First-principles data

- wurtzite LiF (P63mc): PBEsol (remark: without LO-TO splitting) top zone-centre optical mode 532 cm-1 [measured: LiF (Fm-3m): highest zone-centre phonon = 305.2 cm⁻¹]
- PtCu₂ (C2/m), (001)-plane biaxial strain: +2%: PBE maximum distance from Cu to its first-shell neighbors 2.799 Å, ε_zz (z normal to the (001) plane) -1.777 %
- 1T-stannic selenide (P-3m1): PBE+D3(BJ) atomic volume 25.6 Å³/atom [measured: volume = 25.73 Å³/atom (diffraction)]
- high quartz (silicon(IV) oxide): PBE formation enthalpy -2.76 eV per atom [measured: SiO2 (low-quartz, P3121): formation enthalpy = -910.6 kJ/mol (298 K)]